HSE06 gives cubic Au5Ba [F-43m] an average volume per atom of 22 Å^3/atom. Experimentally, Au5Ba (P6/mmm) has a volume of 21.23 Å³/atom (diffraction).
PBEsol predicts that orthorhombic ordered Ga0.75Al0.25P0.25As0.75 [Pmm2] has an average volume per atom of 22 Å^3/atom.
vdW-DF3-opt1 gives XeF2 [I4/mmm] (at 6 GPa) an average volume per atom of 17 Å^3/atom.
PBEsol gives Sr2Ru4Ge2AsP [Amm2] (+1% biaxial strain in the (100) plane) an average volume per atom of 19 Å^3/atom.